First-principles data

| compound | space group | system | theory | mean atomic volume [A^3/atom] | lab value |
|---|---|---|---|---|---|
| 2H-MoS2 | P63/mmc | at 0.5 GPa | DFT (LDA) | 16.7 | MoS2 (P63/mmc) at ambient pressure: volume = 17.73 Å³/atom (diffraction) |
| tetragonal PdHf2H2 | I4/mmm, #139 | +1.5% isotropic strain within the (001) plane | DFT-PBE | 12.7 | - |
| triclinic Al2Li2SiGe3O12 | P1, #1 | -0.8% axial strain in the [100] direction | PET-OMat-S (machine-learned potential) | 10.8 | - |
| cubic PtRbCsI6 | F-43m, #216 | -2.4% isotropic strain within the (111) plane | DFT-PBEsol | 37.8 | - |
| rhombohedral NbTa2TiN4 | R3m, #160 | under 8 GPa | DFT-PBE | 10.2 | - |
| tetragonal Fe2KAs2 | I4/mmm, #139 | -4.5% axial strain in the [110] direction | MACE-MPA-0 (machine-learned potential) | 19.6 | - |
| high cristobalite (SiO2) | - | -1.2% axial strain in the [001] direction | PBE+D3(BJ) | 17.6 | unstrained SiO2 (Fd-3m): volume = 15.04 Å³/atom (diffraction) |
| trigonal Sn2TiS4Se2 | P-3m1, #164 | -0.8% isotropic strain within the (0001) plane | PET-MAD-S 1.6+D3(BJ) (machine-learned potential) | 22.5 | - |